Computed values

WC run on hexagonal lanthanum bromide finished: theoretical widest gap in the density of states around E_F = 3.306 eV, theoretical energy gap between occupied and unoccupied states = 3.306 eV [measured: band gap = 5.9 eV]
HISS run on delafossite LaCuO2 [R-3m], Ti substituting for Cu, 1 in 8 finished: theoretical widest gap in the density of states around E_F = 1.790 eV, theoretical energy gap between occupied and unoccupied states = 1.419 eV, cell spin magnetic moment = 3 μ_B
mTASK run on PtBr2I2 [C2/m] finished: theoretical widest gap in the density of states around E_F = 0.867 eV, theoretical energy gap between occupied and unoccupied states = 0.867 eV
DFT (r2SCAN) run on BaCaZnP2 [Cmc21], Lu_Ca, 1 in 12 finished: theoretical widest gap in the density of states around E_F = 0.812 eV, theoretical energy gap between occupied and unoccupied states = 0.000 eV
DFT (r2SCAN) run on Cu2Ga2SeTe3 [C2], V_Se⁰, 32-atom cell finished: theoretical widest gap in the density of states around E_F = 0.424 eV, theoretical energy gap between occupied and unoccupied states = 0.424 eV
r²SCAN+rVV10 run on Ba3SrTa2O9 [P-3m1], Se_Ta, 1 in 4 finished: theoretical widest gap in the density of states around E_F = 2.431 eV, theoretical energy gap between occupied and unoccupied states = 0.497 eV
AM05 run on Mg3GaAlN4 [Cc] finished: theoretical widest gap in the density of states around E_F = 2.177 eV, theoretical energy gap between occupied and unoccupied states = 2.177 eV
DSH run on BaSr2MgSi2O8 [P-3m1], S_O (6-fold site), 1 in 24 finished: theoretical widest gap in the density of states around E_F = 7.750 eV, theoretical energy gap between occupied and unoccupied states = 7.750 eV
hybrid DFT (HSE06) run on BaB2HfO6 [R-3], Ti substituting for Hf, 1 in 4 finished: theoretical widest gap in the density of states around E_F = 4.717 eV, theoretical energy gap between occupied and unoccupied states = 4.717 eV
DFT (PBEsol) run on Ag2CO3 (silver carbonate) [P-6], Si_C (site 1 of 3), 1 in 6 finished: theoretical widest gap in the density of states around E_F = 0.262 eV, theoretical energy gap between occupied and unoccupied states = 0.262 eV [measured: Ag2CO3 (P21/m): optical gap = 2.36 eV (from a Tauc plot for an indirect gap, at an unstated temperature, by diffuse reflectance, on a powder)]
DFT-LDA run on Ag3InTiSe4 [P-43m] finished: theoretical widest gap in the density of states around E_F = 1.156 eV, theoretical energy gap between occupied and unoccupied states = 1.156 eV
BEEF-vdW run on MgC2 (magnesium acetylide) [P42/mnm], Au_Mg, 12.5% Au (remark: doubtful) finished: theoretical widest gap in the density of states around E_F = 0.879 eV
hybrid DFT (HSE06) run on Bi2S2Se [Immm] finished: theoretical widest gap in the density of states around E_F = 1.222 eV, theoretical energy gap between occupied and unoccupied states = 1.222 eV
hybrid DFT (HSE06) run on Zn4S3Te [Amm2], P substituting for Te, 1 in 4 finished: theoretical widest gap in the density of states around E_F = 1.532 eV, theoretical energy gap between occupied and unoccupied states = 0.000 eV
HSE06+D3(BJ) run on ZrS3 (zirconium trisulfide) [P21/m], La_Zr, 1 in 8 finished: theoretical widest gap in the density of states around E_F = 1.417 eV, theoretical energy gap between occupied and unoccupied states = 0.273 eV, cell spin magnetic moment = 1 μ_B, largest single-site spin moment (m_max) = 0.094 μ_B [measured: undoped ZrS3 (monoclinic, P21/m): optical gap = 2.17 eV (single crystal, optical transmission)]
GW (G₀W₀@r²SCAN) run on HgZn5Te6 [P-4m2] finished: theoretical widest gap in the density of states around E_F = 1.820 eV, theoretical energy gap between occupied and unoccupied states = 1.820 eV
hybrid DFT (HSE06) run on Mg2Zn3Se3Te2 [Cm] finished: theoretical widest gap in the density of states around E_F = 2.466 eV, theoretical energy gap between occupied and unoccupied states = 2.466 eV
hybrid DFT (HSE06) run on BaCaBiBr [R-3m], Ca_Bi⁰, 32-atom cell finished: theoretical widest gap in the density of states around E_F = 0.635 eV, theoretical energy gap between occupied and unoccupied states = 0.635 eV, cell spin magnetic moment = 1 μ_B, largest single-site spin moment (m_max) = 0.199 μ_B
r²SCAN+D3(BJ)-ATM run on Al4PAs3 [Pmn21] finished: theoretical widest gap in the density of states around E_F = 1.687 eV, theoretical energy gap between occupied and unoccupied states = 1.687 eV
DFT (r2SCAN) run on wurtzite cadmium selenide, Cr_Cd, 1 in 18 finished: theoretical widest gap in the density of states around E_F = 0.485 eV, theoretical energy gap between occupied and unoccupied states = 0.000 eV [measured: undoped CdSe (hexagonal, P63mc): band gap = 1.7 eV]
r²SCAN+rVV10 run on MgCd7SSe7 [P3m1] finished: theoretical widest gap in the density of states around E_F = 1.213 eV, theoretical energy gap between occupied and unoccupied states = 1.213 eV
GFN1-xTB (tight binding) run on ordered Ge0.4Si0.6 [I-4m2] finished: theoretical widest gap in the density of states around E_F = 0.297 eV, theoretical energy gap between occupied and unoccupied states = 0.297 eV
r²SCANh run on Tl2HSI [P4mm], As_S, 1 in 6 finished: theoretical widest gap in the density of states around E_F = 1.087 eV, theoretical energy gap between occupied and unoccupied states = 0.000 eV, cell spin magnetic moment = 1 μ_B, largest single-site spin moment (m_max) = 0.284 μ_B
hybrid DFT (HSE06) run on GaAl6As7 [R3] finished: theoretical widest gap in the density of states around E_F = 2.094 eV, theoretical energy gap between occupied and unoccupied states = 2.094 eV